Simulation summary

When fluorite cadmium(II) fluoride [Fm-3m] is calculated with PBEsol, the CBM effective mass is 0.37 m_e. When it is measured, the electron mass is 0.4 m_e. We ran PBE on a (11-20)-oriented iron palladium surface [R-3m] (5.3 Å slab) and found that its electronic density of states near the Fermi level (within about 0.2 eV) is 0.807 states/eV per atom, its spin polarization P close to the Fermi level is -69.43 % and its highest spin magnetic moment among all atomic sites is 2.962 μ_B. When a (1 1 0)-oriented B2 ruthenium monosilicide surface (12.3 Å slab) is calculated with LDA, the electronic density of states near the Fermi level (within about 0.2 eV) is 0.301 states/eV per atom. When a (0 1 0)-oriented TiTaNbC3 surface [Imm2] (6.6 Å slab) is calculated with PBE (remark: doubtful: it includes the strain energy of another functional's geometry), the surface energy is 1.41 J m⁻². We ran mBJ on Si_Al (site 1 of 3) in ordered Ga0.5Al1.5O3 [R3] (doped with 16.7% silicon) and found that its highest spin magnetic moment among all atomic sites is 0.529 μ_B. When a free-standing 2D crystal of WMoSe3Te [C2/m] (2 ML) is calculated with rev-vdW-DF2, the ionization potential (IP) is 4.79 eV. When V_Se⁰ (site 4 of 5) in a sheet of In4Ga2Se5S (simulation box of 36 atoms) is calculated with HSE06@PBE (remark: doubtful), the ionization potential (IP) is 6.01 eV. We ran PBE on a (1 1 0)-oriented ordered Hf0.5Ti0.5N surface [P4/mmm] (4.4 Å slab) and found that its work function is 2.35 eV. When YLuAl2O6 [R3] is calculated with LAK (remark: doubtful: it includes the strain energy of another functional's geometry), the E_f is -3.42 eV/atom. We ran PET-OMAD-S (machine-learned potential) on a (0 1 0)-oriented gamma-aluminium hydride surface (7.3 Å slab) (remark: doubtful: the cells may differ in a second way, such as a distortion that only some of them made, so their differences needn't come from the stated change) and found that its surface energy is 0.27 J m⁻². We ran MACE-MPA-0 (machine-learned potential) on Cs2PdC2 [P-3m1] and found that its mean atomic volume is 29.9 Å³ per atom. In experiments on Cs2PdC2 (P-3m1), the volume is 29.02 Å³/atom (diffraction). We ran LDA on alpha-PbO2-type stannic oxide and found that its calculated energy gap is 1.23 eV. Measurements on SnO2 (Pbcn) find a band gap of 3.74 eV (film, optical transmission). We ran PBE on HfTaNb4N6 [Pm] and found that its electronic density of states near the Fermi level (within about 0.4 eV) is 0.288 states/eV per atom. We ran PBEsol on CoCuAl2 [Pmn21] and found that its a is 4.123 angstrom, its lattice parameter b is 4.709 angstrom, its unit-cell parameter c is 5.014 angstrom, its crystallographic density D_x is 6.019 g cm⁻³, its mean nearest-neighbour (NN) spacing is 2.458 angstrom and its shortest nearest-neighbor distance is 2.447 angstrom. When Bi_Sn in epsilon-Cu3Sn [Pmmn] (doped with 25% bismuth) is calculated with PBEsol, the electronic density of states near the Fermi level (within about 0.4 eV) is 0.253 states/eV per atom. We ran PBEsol on a (11-20)-oriented Cd2HgS2Te surface [P3m1] (8.6 Å slab) and found that its calculated E_g (direct) is 1.138 eV.